r2SCAN predicts that monoclinic ordered Ba0.5SrCa1.5SiCl2 (C2, No. 5) (remark: doubtful) has an electron effective mass of 0.43 m₀.
r2SCAN gives trigonal NaCaYF6 (P3, No. 143) (remark: without LO-TO splitting) a maximum zone-center phonon frequency (no LO-TO splitting) of 433 cm⁻¹.
PBEsol predicts that cubic Pt6AuBi (Fm-3m, No. 225) has a bulk modulus B of 224 GPa.
r2SCAN gives monoclinic Pb2MgSnSe4 (P2/m, No. 10) (remark: without LO-TO splitting) a maximum zone-center phonon frequency (no LO-TO splitting) of 181 cm⁻¹.
PET-MAD-S 1.6+D3(BJ) (machine-learned potential) predicts that rhombohedral Ca4N2HI (R-3m, No. 166) (remark: without LO-TO splitting) has a maximum zone-center phonon frequency (no LO-TO splitting) of 814 cm⁻¹.
optB88-vdW gives hexagonal Zr2Se (P63/mmc, No. 194) a cell volume per atom of 22.0 A^3/atom. Measurements on Zr2Se (Pnnm) find a volume of 19.98 Å³/atom (diffraction).
PET-OMAD-S (machine-learned potential) gives rhombohedral InAlO3 (R3c, No. 161) a bulk modulus B of 174 GPa.
r²SCAN+D3(BJ) predicts that rhombohedral Bi3ScSe3Te3 (R3m, No. 160) has a cell volume per atom of 30.7 A^3/atom.
MS-B86bl predicts that rhombohedral strontium zirconate (R3c, No. 161) has an E_form of -3.22 eV/atom. In the lab, SrZrO3 (Pnma) shows a formation enthalpy of -1767.3 kJ/mol, or -3.6634 eV/atom (298 K).
PBEsol predicts that tetragonal LaAg2Al2 (I4/mmm, No. 139) ((110) biaxial strain, ε_∥ = +1.5%, ε_⊥ = 0) (remark: without LO-TO splitting) has a maximum zone-center phonon frequency (no LO-TO splitting) of 320 cm⁻¹.
OFR2 predicts that Sc2Rh3Ge (R-3m) has a density of states N(E) averaged over approximately E_F ± 0.2 eV of 0.631 states/eV per atom.
r2SCAN predicts that rhombohedral Ta4Cr (R-3m, No. 166) (cell parameters taken from V4Cr) has a mean NN distance of 2.515 Å and a mean first-shell distance at the Ta site of 2.657 Å.
HSE06 predicts that tetragonal La3CaMg2 (P4/mmm, No. 123) has a density of states N(E) averaged over approximately E_F ± 0.2 eV of 0.691 states/eV per atom.
rev-vdW-DF2 predicts that 1T-hafnium diselenide (P-3m1, No. 164) has a lowest optical-branch frequency at the BZ center (negative for an imaginary mode) of 94.29 cm⁻¹.
r2SCAN gives hexagonal Y2S (P63mc, No. 186) (cell parameters taken from Sc2S) an ab-plane electron-phonon resistivity at 300 K of 60.35 μΩ·cm, a phonon-induced electrical resistivity in the c direction at 300 K of 100.5 μΩ·cm, a λ of 0.355 and an electronic mean free path ℓ at 300 K of 5.635 nm.
MACE-MPA-0 (machine-learned potential) predicts that tetragonal Sr2NiZnN (P4/mmm, No. 123) has an isotropic shear modulus μ (Hill approximation) of 25.01 GPa, an isotropic Young's modulus in the Voigt–Reuss–Hill (VRH) scheme of 63.81 GPa, an elastic stiffness constant C11 of 73.95 GPa, an elastic stiffness constant C12 of 18.13 GPa, an elastic stiffness constant C13 of 27.08 GPa and an elastic stiffness constant C33 of 166.5 GPa.